Ga3In2Sb5 (I-4m2, #119) | PBEsol | volume: 30.8 Å³ per atom
Ba2O6SnTi (P4/mmm, #123) | LDA | mean electron mass: 0.29 electron masses
C3GeSi2 (P6_3mc, #186) | r²SCAN | density: 4.205 g/cm³ | mean distance to the nearest neighbour: 1.897 Å | lattice constant a: 3.127 Å | lattice constant c: 15.38 Å | mean distance from the Ge site to its 4 nearest neighbours: 1.950 Å
CGeSi2 (Pm, #6) | WC | density of states within about 0.2 eV of the Fermi level: 0.065 states/eV per atom
Mn2SnS4 (Cmmm), +2.4% biaxial strain in the (001) plane, other dimensions held | PBEsol | net moment: 0.00 μB per atom
Ge6Si3Sn (Cm, #8) | HSE06@PBE | computed band gap: 0.69 eV
PbSi5 (P3m1) | MS2 | volume: 22.7 Å³ per atom
Sc3InGa2N6 (P3m1), -3.6% biaxial strain in the (0001) plane | PET-OMat-S+D3(BJ) (machine-learned potential) | energy relative to the unstrained cell: 43.82 meV/atom | mean in-plane stress, positive in tension: -18.96 GPa
CuGaSTe (I2_12_12_1, #24), -2.4% biaxial strain parallel to (010) | PBE+D3(BJ) | volume: 22.3 Å³ per atom
BiOF (bismuth oxyfluoride) (R-3m, #166) | r²SCAN | computed smallest direct gap: 3.634 eV [measured: BiOF (P4/nmm): band gap 3.6 eV (approximate value)]
GeSi5Sn2 (Cmm2, #35) | GFN1-xTB (tight binding) (remark: without LO-TO splitting) | top optical phonon: 467 cm⁻¹
AsB3PSb (P3m1, #156) | MACE-MPA-0 (machine-learned potential) | bulk modulus: 145 GPa
zinc-blende cadmium sulfide (F-43m, #216) | r²SCAN | volume: 25.5 Å³ per atom [measured: volume 24.81 Å³/atom (diffraction)]
O8WZn6 (Fm-3m, #225) | LDA | density: 7.473 g/cm³ | mean distance to the nearest neighbour: 2.065 Å | lattice constant a: 8.553 Å | mean distance from the W site to its 6 nearest neighbours: 1.981 Å
Mg2S3SeZn2 (P3m1, #156), cell parameters taken from Cd2Zn2S3Se | PBEsol | mean distance to the nearest neighbour: 2.424 Å | mean distance from the Mg site to its 4 nearest neighbours: 2.493 Å
In (Im-3m) | PBE | volume: 28.0 Å³ per atom [measured: In (I4/mmm): volume 25.49 Å³/atom (diffraction)]
AsFe2I, nanosheet, +0.5% in-plane uniaxial strain perpendicular to the shortest lattice vector | HSE06 | computed band gap: 0.00 eV
F4GaTl (I-4m2, #119) | PET-MAD-S 1.6 (machine-learned potential) (remark: without LO-TO splitting) | top optical phonon: 609 cm⁻¹
HfS4V, nanosheet, +4% in-plane biaxial strain | MS2 | ionization potential: 6.37 eV
GeSi3 (P21/m), at 1.5 GPa | PBE | longest distance from Ge to its first shell of neighbours: 2.427 Å | change in volume: -1.748 %
RbS2Y (R-3m, #166), +1% biaxial strain parallel to (11-20) | PBEsol | volume: 26.9 Å³ per atom [measured: unstrained RbS2Y (R-3m): volume 26.95 Å³/atom (302 K, diffraction)]
Bi3In4P (Amm2, #38), ε = +1% along [010], all other strain components zero | LDA | mean distance to the nearest neighbour: 2.870 Å | shortest distance from P to its first shell of neighbours: 2.680 Å | longest distance from P to its first shell of neighbours: 2.959 Å
Mo2S3Te, nanosheet, -1.5% in-plane biaxial strain | PBE | ionization potential: 5.22 eV
Ni (nickel) (I4/mmm, #139) | LDA | mean Fermi velocity: 3.199 10⁵ m/s | largest spin moment on one atom: 0.604 μB [measured: Ni (fcc, Fm-3m): ordered moment 0.6 μB (for Ni, 0 K, neutron diffraction)]